DFT results

Calculations on RbLiClBr (space group No. 160) with r2SCAN+D4 yield a V/N of 27.3 Å³ per atom.
Calculations on MgZnSiO4 (space group No. 74) (ε_[010] = -2.4%, uniaxial) with PBE+D3(BJ) yield a calculated band gap E_g of 3.45 eV.
Calculations on In2Ga2AlN5 (space group No. 44) (under biaxial strain of +1% in the (001) plane) with GGA-PBEsol yield an electron band mass of 0.12 m₀.
Calculations on double perovskite Sc2MnNiO6 with r²SCAN yield a highest spin moment of any atom of 2.950 μ_B.
With DFT-LDA, we obtain for VSnZrSe6 (space group P3m1) an average DOS within approximately ±0.2 eV of the Fermi level of 0.385 states/eV per atom, a spin polarisation near the Fermi level of 61.52 % and a highest spin moment of any atom of 1.223 μ_B.
With PET-MAD-S 1.6 (machine-learned potential), we obtain for B1 InAs (ε_[110] = +1.6%, uniaxial) a total energy per atom referenced to zero strain of 1.139 meV atom⁻¹ and a σ (uniaxial, tension positive) of 1.020 GPa.
With GGA-PBEsol, we obtain for Ta9Co2S6 (space group No. 189) an average DOS within approximately ±0.4 eV of the Fermi level of 0.515 states/eV per atom.
Calculations on BaFe2S3 (space group No. 63) with GGA-PBEsol yield a lattice constant a of 8.591 angstrom, a cell length b of 10.38 angstrom, a cell parameter along the c axis of 5.108 angstrom, a density of 5.034 g/cm^3 and a mean nearest-neighbour distance of 2.312 angstrom. As measured, BaFe2S3 (Cmcm) has a = 8.776, b = 11.225, c = 5.283 Å (295 K, powder X-ray diffraction, on the paper's own axes).
Calculations on RuO4 (space group No. 15) (ε_[001] = +0.8%, uniaxial) with rev-vdW-DF2 (remark: doubtful) yield a harmonic mean of the directional hole effective masses of 4.516 m₀.
With DFT-LDA, we obtain for HfSnSe2Te2 (space group No. 10) a calculated band gap E_g of 0.00 eV.
Calculations on rock-salt GeC (space group No. 225) with GGA-PBEsol (remark: doubtful) yield an average DOS within approximately ±0.2 eV of the Fermi level of 0.416 states/eV per atom.
Calculations on WMo3S6Se2 (space group No. 8) (under biaxial strain of +1.5% in the (100) plane) with GFN1-xTB (tight binding) (remark: doubtful: it relaxed to a cell whose proportions differ from the given one's by over 8%) yield a V/N of 18.5 Å³ per atom.